{"compound": "Al2 B2 N3 P1", "space_group": "P-6m2", "method": "rVV10", "lowest optical phonon at the zone centre (negative if imaginary) [cm⁻¹]": -525.3}
{"compound": "Co3 Mn3 Sn2", "space_group": "P4mm", "system": "+2.25% uniaxial strain along [100]", "method": "SevenNet-l3i5 (machine-learned potential)", "remark": "not the ground state", "volume [Å³/atom]": 14}
{"compound": "N2 Sn1 Zn1", "space_group": "F-43m", "method": "DFT-LDA", "remark": "doubtful: it includes the strain energy of another functional's geometry", "formation energy [eV/atom]": -0.1}
{"compound": "hexagonal diamond Si", "system": "+4.5% biaxial strain in the (0001) plane, other dimensions held", "method": "DFT-LDA", "remark": "without LO-TO splitting", "highest zone-center phonon frequency [cm-1]": 485, "experimental value": "unstrained Si (4-layer polytype, P63/mmc): highest zone-centre phonon = 516 cm⁻¹ (powder, Raman at room temperature)"}
{"compound": "Pd1 Pt3 Si4", "space_group": "Pm", "system": "+2.25% biaxial strain in the (010) plane", "method": "PET-OMAD-S (machine-learned potential)", "energy relative to the unstrained cell [meV/atom]": 7.853, "mean in-plane stress, positive in tension [GPa]": 3.671}
{"compound": "C2 Hf1 Si1", "space_group": "P3m1", "method": "SevenNet-0 (machine-learned potential)", "bulk modulus [GPa]": 202}
{"compound": "Ge1 S1 Se1 Sn1", "space_group": "Pmc21", "system": "+1.5% uniaxial strain along [001]", "method": "rev-vdW-DF2", "volume [Å³/atom]": 24}
{"compound": "In2Al2AsSb3", "space_group": "Imm2", "system": "at 0.5 GPa", "method": "PET-OMat-S (machine-learned potential)", "volume [Å³/atom]": 26}